Calculated properties

DFT (PBEsol) run on SrCaAgMg (P-1), 2 + 2 superlattice finished: average DOS within approximately ±0.4 eV of the Fermi level = 0.767 states/eV per atom
r2SCAN+D4 run on Sb2SSe2, sheet, two layers, parallel, Se over Se finished: conduction band minimum below the vacuum level = 4.8 eV
TASK run on GeSe2 (P4_2/nmc, no. 137) finished: median photon energy hν for optical transitions = 5.912 eV
DFT (r2SCAN) run on Mg2SiGeO6 (C2/m, no. 12), 1/1 SL finished: density ρ = 4.739 g/cc, avg. NN distance rNN = 1.871 angstrom, lattice parameter a = 9.210 angstrom, b-axis length = 2.748 angstrom, c-axis lattice parameter = 6.796 angstrom, β (conventional cell) = 91.41 degrees
DFT (r2SCAN) run on Zr-Ti-Sn compound Zr3Ti3Sn2 (P-3m1, no. 164), 2/2 SL finished: density ρ = 6.742 g/cc, avg. NN distance rNN = 2.973 angstrom, lattice parameter a = 6.121 angstrom, c-axis lattice parameter = 9.939 angstrom, average distance from Ti to its 12 nearest neighbors = 3.017 angstrom, average distance from Zr to its 12 nearest neighbors = 3.091 angstrom
hybrid DFT (HSE06) run on Pt-Au-Zn compound Pt2AuZn (P4/mmm, no. 123) finished: average DOS within approximately ±0.4 eV of the Fermi level = 0.494 states/eV per atom, Hill-averaged shear modulus GH = 56.66 GPa, Young's modulus E in the Hill approximation = 154.9 GPa, C11 = 236.7 GPa, C12 = 174.0 GPa, C13 = 169.6 GPa
DFT (PBEsol) run on Y3PtZn2 (P4/mmm) finished: E_f = -0.6 eV per atom
AM05 run on Zr2CuAsP (P3m1, no. 156), 4/4 SL finished: average DOS within approximately ±0.4 eV of the Fermi level = 0.459 states/eV per atom
r2SCAN+D3(BJ) run on hafnium bismuth telluride (HfBiTe), nanosheet finished: lattice parameter a = 3.755 angstrom, avg. NN distance rNN = 2.907 angstrom, vertical distance between the top and bottom atoms = 3.994 angstrom
TPSS run on Ti-Sn compound Ti3Sn (Pm-3m, no. 221) (remark: doubtful: it includes the strain energy of another functional's geometry) finished: E_f = -0.3 eV per atom
DFT (PBEsol) run on BaCaCu2AsSb (Pmm2, no. 25), 2/2 SL finished: volume per atom = 24 Å3/atom
MACE-MPA-0 (machine-learned potential) run on Ni6SiGe (R-3m, no. 166), 2/2 SL finished: Hill-averaged shear modulus GH = 87.34 GPa, Young's modulus E in the Hill approximation = 228.2 GPa, polycrystalline Poisson's ratio ν (Hill average) = 0.306, vL (polycrystal) = 6.079 km s⁻¹, transverse sound velocity vt of the polycrystalline aggregate = 3.212 km s⁻¹, θD^el = 479.2 K
DFT (r2SCAN) run on zinc tungsten nitride (ZnWN2) (P6_3mc, no. 186) finished: average DOS within approximately ±0.4 eV of the Fermi level = 0.040 states/eV per atom
DFT (PBEsol) run on barium strontium magnesium oxide (BaSrMg2O8) (C2, no. 5), 1/1 SL finished: volume per atom = 13 Å3/atom
PET-MAD-S 1.6 (machine-learned potential) run on CV2 (P-3m1) finished: volume per atom = 11 Å3/atom; vs experiment: CV2 (Pbcn): volume = 10.99 Å³/atom (diffraction)
DFT (r2SCAN) run on Sr-Ca-Au-Bi compound SrCaAu2Bi2 (P3m1, no. 156), 1/1 SL finished: volume per atom = 28 Å3/atom
DFT (PBEsol) run on La-Y-Ni-Au compound LaYNi2Au (Pmma, no. 51), 2/2 SL finished: volume per atom = 20 Å3/atom
DFT (r2SCAN) run on Mo-Mn-Co-Ga compound MoMnCoGa (F-43m, no. 216) (remark: doubtful) finished: volume per atom = 13 Å3/atom
rev-vdW-DF2 run on Zr2Sn2S4Se3Te (P3m1), 4 + 4 superlattice finished: volume per atom = 25 Å3/atom
rev-vdW-DF2 run on Ba-Cu-Bi compound BaCuBi (P6_3/mmc, no. 194) (remark: doubtful: it includes the strain energy of another functional's geometry) finished: E_f = -0.6 eV per atom
hybrid DFT (HSE06) run on Zr-Au-Ga compound ZrAuGa (P6_3/mmc, no. 194) finished: volume per atom = 18 Å3/atom
DFT (PBEsol) run on hafnium niobium silicide (Hf3Nb3Si2) (R-3, no. 148), 2/2 SL finished: volume per atom = 18 Å3/atom
HISS run on CrSCl, sheet, two layers, parallel, Cl over Cr finished: magnetization M = 1.0 μB/atom
DFT (PBEsol) run on Fe3CuBi2Sb2Te4 (P1, no. 1), 2/2 SL (remark: not the ground state) finished: E_f = 0.3 eV per atom
DFT (PBEsol) run on magnesium zinc carbide (MgZnC3) (P2/m, no. 10), 1/1 SL finished: volume per atom = 12 Å3/atom
DFT (r2SCAN) run on La-Y-Co-Bi compound LaYCo2Bi4 (P4mm, no. 99), 1/1 SL finished: average DOS within approximately ±0.4 eV of the Fermi level = 0.534 states/eV per atom, near-EF spin polarization = -25.53 %, maximum atom-resolved spin moment = 1.351 Bohr magnetons
DFT (PBEsol) run on Cu3FeSe2S2 (P-42m), 2 + 2 superlattice finished: density ρ = 5.094 g/cc, avg. NN distance rNN = 2.283 angstrom, lattice parameter a = 5.336 angstrom, c-axis lattice parameter = 10.73 angstrom, average distance from Se to its 4 nearest neighbors = 2.357 angstrom, average distance from S to its 4 nearest neighbors = 2.250 angstrom
DFT (r2SCAN) run on V5Pt (Cmmm) finished: average DOS within approximately ±0.4 eV of the Fermi level = 0.814 states/eV per atom
DFT (PBEsol) run on Co2PtPdCuSi (Pmm2), 3 + 3 superlattice finished: average distance from Cu to its 8 nearest neighbors = 2.407 angstrom
DFT (r2SCAN) run on CdTeSe2 (C2/m, no. 12) finished: average DOS within approximately ±0.4 eV of the Fermi level = 0.137 states/eV per atom
PBEsol+DMFT run on Ni-In compound Ni2In3 (P-3m1, no. 164) finished: largest lasting magnetic moment of any d shell in the paramagnetic regime = 0.033 Bohr magnetons, instantaneous d-shell moment (maximum over sites) = 0.952 Bohr magnetons, ratio of the quasiparticle effective mass to the band mass = 1.213
AM05 run on Li2LaYCu4P4 (P-3m1, no. 164), 1/1 SL finished: theoretical bandgap energy = 0.0 eV